First-principles data

Within DFT-LDA, ZnMg₃S₄ (P4/mmm) is found to have an average volume per atom of 16.5 A^3/atom.

Within PBE+D3(BJ), MoW₃S₈ (Imm2) (uniaxial strain ε = -3% along [100]) is found to have a length of lattice vector a of 3.058 angstrom, a unit-cell parameter b of 24.32 angstrom, a c lattice constant of 5.494 angstrom, a density of 7.349 g/cc, a mean nearest-neighbour (NN) spacing of 2.390 angstrom and a shortest W nearest-neighbour distance of 2.390 angstrom.

PbHgS2 (P-4m2) was studied in DFT (PBE), where its average electron effective mass equals 0.29 m0.

Within r2SCAN+D3(BJ), InBiSTe₂ (R3m) is found to have a DOS within ~0.2 eV of E_F of 0.174 states/eV per atom.

Within DFT (PBEsol), W3Mo5 (Cmm2) is found to have a formation enthalpy of 0.00 eV/atom.

Cd₂SeTe (R3̄m) (uniaxial strain ε = +2.4% along [0001]) was studied in WC, where its DOS within ~0.2 eV of E_F equals 0.302 states/eV per atom and its ⟨v_F⟩ equals 5.117 10⁵ m/s.

Within DFT (PBEsol), HfGeO₄ (I4̄m2) is found to have a formation enthalpy of -2.54 eV/atom.

Within HSE06@PBE, Ta2O5 (I4/mmm) is found to have a calculated E_g^dir of 3.436 eV. In experiments on Ta2O5 (Amm2), the band gap is 4.0 eV (powder, diffuse reflectance).